1. Co1 Ge1 Mo1 Se6 in P1: r²SCAN+rVV10 energy of formation -0.41 eV per atom
2. Bi2 O1 S2 in P4/nmm: vdW-DF3-opt2 calculated band gap 0.90 eV [measured: band gap 0.99 eV (tetragonal layered, CeOBiS2 type, powder, diffuse reflectance)]
3. MgIn2Ga in Cmcm: DFT-r2SCAN net moment 0.00 μB per atom
4. NiAs-type VTe: DFT-HSE06 mean altermagnetic splitting in HSE06 0.116 eV